Simulation summary

Ba$_3$SrNb$_2$O$_9$ (P6$_3$/m)
functional: r2SCAN+rVV10
V/N: 16.3 Å³ per atom
experiment: volume = 16.36 Å³/atom (diffraction)

LiDyTi2O6 (Pmn21)
functional: r2SCAN
V/N: 10.7 Å³ per atom

LiSc$_2$Tc (Fm$\bar{3}$m)
functional: r2SCAN
V/N: 17.7 Å³ per atom

Zn2(SO4)S (P21)
functional: r2SCAN
V/N: 14.3 Å³ per atom